zinc-blende GaSb (space group F-43m), +2.25% shear strain between [110] and [001]; MACE-MPA-0 (machine-learned potential) (remark: without LO-TO splitting); top optical phonon 201 cm⁻¹ [expt.: GaSb (F-43m): highest zone-centre phonon 226 cm⁻¹ (by Raman scattering, on a bulk sample)]
cadmium scandium oxide CdSc2O4 (space group P-42m); HSE06 (remark: without LO-TO splitting); top optical phonon 664 cm⁻¹
AlGaSnI6 (space group R3); r2SCAN+D3(BJ) (remark: without LO-TO splitting); top optical phonon 375 cm⁻¹
Sr2Zn4AlGaGe2 (space group Amm2); PET-OMAD-S (machine-learned potential) (remark: without LO-TO splitting); top optical phonon 317 cm⁻¹
W2Ti2Ge3Si5 (space group P4mm); SevenNet-l3i5 (machine-learned potential) (remark: without LO-TO splitting); top optical phonon 423 cm⁻¹
Ti4CO (space group P2/m); MACE-MPA-0 (machine-learned potential) (remark: without LO-TO splitting); top optical phonon 551 cm⁻¹
SnBr2I2 (space group C2/c); SevenNet-0+D3(BJ) (machine-learned potential) (remark: without LO-TO splitting); top optical phonon 243 cm⁻¹
ScZn2 (space group P6/mmm), -3% biaxial strain in the (0001) plane, other dimensions held; HSE06 (remark: without LO-TO splitting); top optical phonon 250 cm⁻¹